Simulation summary

compound	symmetry	lab value	theory	result
AuBi2GeSe5	P2/m	-	r2SCAN+rVV10	net magnetic moment μ 0.00 Bohr magnetons per atom
AgScO2	P63/mmc	-	r2SCAN+rVV10	atomic volume 13.6 Å³ per atom
LuPd2Sn	Fm-3m	volume 18.34 Å³/atom (diffraction)	r2SCAN	atomic volume 18.6 Å³ per atom
SiH2	Pnma	-	the Bethe-Salpeter equation (on r2SCAN's bands)	lowest singlet exciton binding energy from the Bethe–Salpeter equation 0.752 eV; splitting between the lowest singlet and the lowest bright exciton 7 meV; first bright exciton's total oscillator strength 10.48 per nm³; oscillator strength f of the lowest-energy bright exciton, maximized over light polarization 31.4 per nm³; singlet–triplet exchange splitting of the lowest exciton 295.6 meV
LuNaRb2F6	Fm-3m	-	r2SCAN	E_f -3.58 eV/atom
Pb5Te3I4	P-1	-	r2SCAN, of the electrons alone	birefringence 0.477; real part of the refractive index 3.231
Ni3Tb2Si10	Cmmm	-	r2SCAN	mass per unit volume 5.45 g cm⁻³; electronic density of states at the Fermi level N(EF) 0.153 per eV per atom
SrIn	Pm-3m	-	r2SCAN	net magnetic moment μ 0.00 Bohr magnetons per atom
BaAg2Sn2	I4/mmm	-	r2SCAN	minimum principal-axis plasma energy ħω_p,min 4.64 eV; median-to-maximum ratio of the plasma frequencies along the three principal axes 0.77
IrNdSi3	I4mm	-	r2SCAN	atomic volume 17.7 Å³ per atom
Ge2As2Te	Cc	-	r2SCAN+D4	net magnetic moment μ 0.00 Bohr magnetons per atom
α-lithium gallate	-	LiGaO2 (Pna21): electronic permittivity 3.03 (along a, by spectroscopic ellipsometry)	r2SCAN	high-frequency dielectric constant 3.46; wavenumber of the softest optical phonon 213 cm⁻¹; max. Gamma-point phonon frequency (incl. LO/TO splitting) 681 cm⁻¹; reciprocal effective permittivity for polarons (1/ε∞ − 1/ε0) 0.223